formula; space group; case; method; remark; result; experiment
La2Co3; Cmce; (110) surface, 4.3 Å film; DFT-PBEsol; -; magnetic moment 0.50 μB per atom; -
CaCd2As2; P-3m1; (11-20) surface, 8.9 Å film; PBE+D3; -; ionization potential 4.27 eV; -
MgZn4O5; Imm2; Fe substituting for Zn (site 2 of 2), 12.5% Fe; DFT-PBEsol; doubtful: the moment doesn't fit the electron count, so bands are partly filled on this k-mesh; "net spin magnetization integrated over the cell 4.282 Bohr magnetons; max. atomic spin moment ms 3.587 Bohr magnetons"; -
Nb4C3N; P-6m2; W substituting for Nb (next to 6 C), 12.5% W; DFT (r2SCAN); -; "a 6.022 Å; c-axis lattice parameter 2.859 Å; ⟨d⟩ from the doped site to its 6 NNs 2.222 Å; volume change per atom -1.399 %"; -
tetragonal Nb3Ga2; P4/mbm; neutral Nb vacancy (6-fold site), 30-atom cell, Ga-rich growth conditions; DFT (LDA); doubtful: it includes the strain energy of another functional's geometry; ΔEf 2.94 eV; -
PbSnBi2; P3m1; (11-20) surface, 7.6 Å film; DFT-PBE; -; vacuum work function 3.93 eV; -
monoclinic In4AlSb2As3; C2; -; DFT (LDA); doubtful: it includes the strain energy of another functional's geometry; ΔEf -0.15 eV/atom; -
Nb2CP; P63/mmc; Ta substituting for Nb, 1 in 16; DFT-PBEsol; -; substitution energy E_sub 0.10 eV; -
rhombohedral CdHgSeTe; R3m; (11-20)-oriented surface, thickness t = 6.7 Å; DFT-PBEsol; -; ionization potential 5.22 eV; -
Ni2SiGe; Pmc21; (010) surface, 11.3 Å film; DFT-PBE; -; average DOS within approximately ±0.2 eV of the Fermi level 0.518 states/eV per atom; -
trigonal TaNbS3Se; P3m1; Sb replacing Nb, substitution level 1/4; PBE+D3(BJ); -; "a 3.382 Å; c-axis lattice parameter 12.13 Å; ⟨d⟩ from the doped site to its 6 NNs 2.626 Å; volume change per atom 2.925 %"; -
tetragonal Ir2Pd; I4/mmm; (100)-oriented surface, thickness t = 4.1 Å; PET-OMAD-S (machine-learned potential); -; surface formation energy 2.74 J m⁻²; -
Nb3Co8; C2/m; -; DFT-PBE; -; minimum distance between any two atoms 2.508 Å; -
tetragonal TiVC2; P4/mmm; (110)-oriented surface, thickness t = 8.4 Å; DFT (r2SCAN); -; surface formation energy 1.42 J m⁻²; -
rhombohedral PdPt3As8; R-3; -; DFT-PBEsol; -; ΔEf -0.49 eV/atom; -
cubic AlF3; -; neutral Al vacancy, 32-atom cell, Al-rich growth conditions; MACE-MPA-0 (machine-learned potential); -; ΔEf 17.29 eV; -
hexagonal Fe2SnSi; P-6m2; -; WC; doubtful: it includes the strain energy of another functional's geometry; ΔEf -0.20 eV/atom; -
beta-GaS; P63/mmc; sheet, 4 layers; DFT (r2SCAN); -; ionization potential 5.98 eV; GaS (P63/mmc): ionisation energy = 6.5 eV (ultraviolet photoemission in ultrahigh vacuum)
orthorhombic TiTaAl4; Amm2; -; DFT-PBEsol; -; average DOS within approximately ±0.2 eV of the Fermi level 0.422 states/eV per atom; -
chalcopyrite CuInSe2; -; (110)-oriented surface, thickness t = 6.1 Å; DFT (r2SCAN); -; "mean nearest-neighbour distance 2.413 Å; height difference between the highest and lowest nuclei in the film 4.538 Å; minimum distance between any two atoms 2.336 Å"; -
orthorhombic ZrGeO4; Cmmm; (010)-oriented surface, thickness t = 10.0 Å; HSE06@PBE; -; EA 5.65 eV; -
In2GaAsSb2; Pmn21; neutral Sb-on-As antisite, 24-atom cell; DFT (LDA); -; theoretical HOMO-LUMO gap 0.000 eV; -
SnSi; F-43m; As substituting for Sn, 1 in 16; PET-MAD-S 1.6 (machine-learned potential); -; substitution energy E_sub 0.21 eV; -
Ce2ZrO6; P-3m1; -; DFT-PBE; -; "a 3.801 Å; c-axis lattice parameter 9.193 Å; density 6.750 g/cm³; mean nearest-neighbour distance 2.266 Å; minimum distance between any two atoms 2.157 Å"; -
monoclinic Ti4Ge2Ni3Si3; C2; -; MACE-MPA-0 (machine-learned potential); -; ΔEf -0.41 eV/atom; -
tetragonal BaSnF4; -; -; SevenNet-0+D3(BJ) (machine-learned potential); -; ΔEf -3.13 eV/atom; -
monoclinic InGaBAl3P6; Cm; -; PBE+D3(BJ); doubtful: it includes the strain energy of another functional's geometry; InGa2Al3P6–InB2Al3P6 mixing energy (Cm endmembers as reference) 28.83 meV per atom; -
monoclinic Ta2As3P; Cm; (010)-oriented surface, thickness t = 8.3 Å; DFT (r2SCAN); doubtful: it includes the strain energy of another functional's geometry; surface formation energy 1.83 J m⁻²; -
BiSbTe3; R3m; -; r²SCAN+rVV10; -; theoretical lowest direct bandgap 0.240 eV; -
Si3C2Ge; C2; (100) surface, 15.2 Å film; DFT (r2SCAN); doubtful: the gap is so narrow that the bands may be crossed or inverted; theoretical lowest direct bandgap 0.119 eV; -
rhombohedral YCl; R-3m; two-dimensional structure, 1 layer thick; vdW-DF-C09; -; theoretical VBM–CBM gap 0.00 eV; -
rock-salt MgS; Fm-3m; (001)-oriented surface, thickness t = 15.5 Å; DFT (LDA); -; theoretical VBM–CBM gap 2.62 eV; -